DFT results

At the DFT (PBEsol) level, BiCuSe$_{2}$ (space group P3m1) shows a mean atomic volume of 26 Å3/atom.

According to PBE+U, Sn$_{4}$ZrEu$_{5}$O$_{15}$ (space group R$\bar{3}$m) has a mean atomic volume of 14 Å3/atom.

According to DFT-LDA, AlBiO$_{3}$ (space group R$\bar{3}$c) (at a pressure of 2.5 GPa) has a mean atomic volume of 10 Å3/atom.

At the DFT (PBEsol) level, Al$_{4}$Ag$_{2}$NbMo (space group Pmm2) (-2.4% (100) biaxial strain) shows a mean atomic volume of 16 Å3/atom.

According to revTPSS, Sc$_{2}$GeHfO$_{7}$ (space group Cm) (-1% (001) biaxial strain) has a mean atomic volume of 14 Å3/atom.

At the DFT (PBE) level, Ga$_{3}$Cd$_{9}$V$_{2}$ (space group P$\bar{3}$m1) shows a mean atomic volume of 21 Å3/atom.

According to DFT (PBE), NbLaO$_{4}$ (space group P$\bar{4}$m2) has a mean atomic volume of 13 Å3/atom. When NbLaO4 (C2/c) is measured, the volume is 13.95 Å³/atom (diffraction).

According to DFT (PBEsol), δ-TiCu (space group P4/mmm) has a mean atomic volume of 14 Å3/atom. In experiments on it, the volume is 14.08 Å³/atom (diffraction).

At the PBE+D3(BJ) level, Cd2SnZnO4 (space group Pmm2) shows a mean atomic volume of 16 Å3/atom.

According to DFT (PBE), ZnMg$_{2}$O$_{3}$ (space group P$\bar{3}$m1) ([0001] axis strained uniaxially by -1.5%) has a mean atomic volume of 10 Å3/atom.

At the MACE-MPA-0 (machine-learned potential) level, Al$_{2}$PAs (space group P3m1) (+1% (0001) biaxial strain) shows a mean atomic volume of 22 Å3/atom.

At the DFT (PBEsol) level, L12 LaPb3 (space group Pm-3m) shows a mean atomic volume of 29 Å3/atom. In experiments on it, the volume is 30.16 Å³/atom (diffraction).